Computed values

Compound  Symmetry  Functional  Mean atomic volume [Å^3/atom]  expt.
CsCl-type AlRu  -  AM05  13.2  volume 13.39 Å³/atom (diffraction)
niobium tungsten boride (NbWB)  Cmcm  DFT-HSE06  12.8  -